DFT results

Calculations on Cu₅HgSbO₆ (No. 163) with DFT (PBE) yield a theoretical Eg of 0.0 eV. Calculations on K2BiAsSnS6 (P3) (+2% biaxial strain in the (0001) plane) with r2SCAN meta-GGA yield a theoretical Eg of 1.3 eV. Calculations on hexagonal MoTe₂ (at 1 GPa) with GW (G0W0 from PBE) yield a theoretical Eg of 0.9 eV. Measurements on MoTe2 (2H, P63/mmc) at ambient pressure find a band gap of 0.88 eV (300 K, infrared measurement at ambient conditions). Calculations on rocksalt CsF with PBE+D3 yield a theoretical Eg of 5.2 eV. As measured, CsF (Fm-3m) has a band gap of 9.9 eV. With HSE06@PBE, we obtain for MgZnO2 (Cm) (+2% biaxial strain in the (010) plane, other dimensions held) a theoretical Eg of 3.4 eV. Experimentally, MgZnO2 (alloy, P63mc) has a band gap of 4.5 eV (film). Calculations on Mg₄Se₃S (No. 221) (+2.4% shear strain between [001] and [110]) with PBE0@PBE yield a theoretical Eg of 3.3 eV. With PBE+D3(BJ), we obtain for TaVO₅ (No. 11) (+3.6% shear strain between [100] and [010]) (remark: doubtful: the cells may differ in a second way, such as a distortion that only some of them made, so their differences needn't come from the stated change) a theoretical Eg of 1.8 eV. With SCAN, we obtain for Ca2LaNbO6 (Pmm2) a theoretical Eg of 2.6 eV.